## r-boron monosulfide
r2SCAN+rVV10 results
highest hole effective mass in any crystal direction: 1.71 m_e
splitting between the top two valence bands at the VBM: 1.80 eV
closest approach in energy of the next band to the lowest conduction band in the vicinity of the CBM: 0.46 eV
minimum VB1–VB2 splitting over states near the VBM: 1.72 eV
lab value: hole mass 0.93 m_e (in the basal plane, 295 K, micro-ARPES)

## Cu1 P2 Si2 (P1)
DFT-r2SCAN results
formation energy: -0.15 eV/atom

## F1 O7 Ta3 (P2/c)
r2SCAN+rVV10 results
net magnetization: 0.00 Bohr magnetons per atom

## Hg1 Pd2 Te1 (P-6m2)
r2SCAN+rVV10 results
atomic volume: 20.4 Å^3/atom

## Lu2 Ni1 Sn6 (Cmmm)
r2SCAN+rVV10, for the best-conducting or the mean polarisation results
first plasmon energy E_p (best-conducting or mean polarisation): 14.46 eV

## Ba1 Bi1 Pd1 (P213)
r2SCAN+rVV10 results
formation energy: -0.78 eV/atom

## Bi1 Br2 O2 Sc1 (Pmma)
r2SCAN+rVV10 results
D_calc: 6.25 g cm⁻³
energy above the lowest-energy combination of other phases: 98 meV atom⁻¹
atomisation energy per atom: 4.70 eV/atom

## Ba1 Br4 K2 (I-42d)
r2SCAN+rVV10 results
atomic volume: 33.0 Å^3/atom

## H2 I1 Li3 O2 (Pmmn)
DFT-HSE06 results
calculated smallest direct gap: 4.49 eV

## Au1 Se2 Y1 (R-3m)
r2SCAN+rVV10 results
formation energy: -1.26 eV/atom

## B1 Ca2 I1 N2 (R-3m)
DFT-r2SCAN results
atomic volume: 20.1 Å^3/atom

## Be4 H2 O9 Si2 (Cmc21)
DFT-HSE06 results
calculated smallest direct gap: 8.13 eV

## Cs3 Ho1 S3 (C2/m)
r2SCAN+rVV10 results
D_calc: 3.98 g cm⁻³
energy above the lowest-energy combination of other phases: 62 meV atom⁻¹

## Rh6 Si4 Zr1 (P-6m2)
DFT-r2SCAN results
formation energy: -0.97 eV/atom

## TlBH4 (Cmcm)
DFT-r2SCAN results
D_calc: 4.89 g cm⁻³
energy above the lowest-energy combination of other phases: 8 meV atom⁻¹
atomisation energy per atom: 3.01 eV/atom

## Y2Rh5Zn2 (R-3m)
DFT-r2SCAN results
formation energy: -0.64 eV/atom

## O8 P2 W1 (C2/m)
DFT-HSE06 results
calculated VBM–CBM gap: 3.62 eV

## Ba1 Sb2 Zn1 (I4/mmm)
r2SCAN+rVV10 results
solar absorptance α_s (flat surface): 54 %
plasmonic FOM (−Re ε/Im ε) at 1550 nm: 1.33
spectral reflectance at 1550 nm: 66 %
T_vis (daylight, 10 nm thick film): 51 %
variation of reflectance R with polarisation at 1550 nm: 57 points
principal plasma energy ratio ħω_p,mid/ħω_p,max: 1

## sodium auride (R-3m)
DFT-PBEsol results
formation energy: -0.27 eV/atom

## Ag1 Cl5 Ga1 (I-4)
r2SCAN+rVV10 results
width of the transparency window above the lowest plasmon: 2.60 eV
width of the photon-energy range with indefinite permittivity: 1.79 eV
chroma in the L*a*b* color space: 36
CIELAB lightness: 49
a* (CIE 1976 L*a*b*): 15
color coordinate b*: 33

## thallium(I) chloride (Fm-3m)
DFT-r2SCAN results
D_calc: 5.98 g cm⁻³
atomisation energy per atom: 2.86 eV/atom
lab value: density 6.37 g/cm³ (NaCl structure); TlCl (Pm-3m): cohesive energy 508 kJ/mol (heats of formation)

## CaCuO2 (P4/mmm)
rev-vdW-DF2 results
net magnetization: 0.00 Bohr magnetons per atom

## Cs2 S1 Se1 Te1 (Cc)
r2SCAN+rVV10 results
calculated band gap volume deformation potential: -0.17 eV
pressure derivative of the band gap: 10.8 meV per GPa
calculated volume deformation potential of the minimum direct band gap: -0.39 eV

## Ba1 H6 Na2 Os1 (F-43m)
DFT-r2SCAN results
formation energy: -0.45 eV/atom